Within HSE, BaS3Sn (space group Pm-3m) is found to have a calculated bandgap energy of 0.00 eV.
Within r2SCAN+SOC, the (101) face of Ge2Y3 (space group P4/mbm) (7.3 Å thick film) is found to have a calculated bandgap energy of 0.00 eV.
Within HSEsol, the (10-10) face of BZO (BaZrO3) (space group R-3c) (3.4 Å thick film) is found to have a calculated bandgap energy of 4.99 eV. Experimentally, bulk BaZrO3 (cubic perovskite, Pm-3m) has a band gap of 4.74 eV (UV-visible transmittance).
Within SOGGA, the (001) surface of LaBrI2 (space group P21/m) (22.5 Å film) is found to have a calculated bandgap energy of 2.46 eV.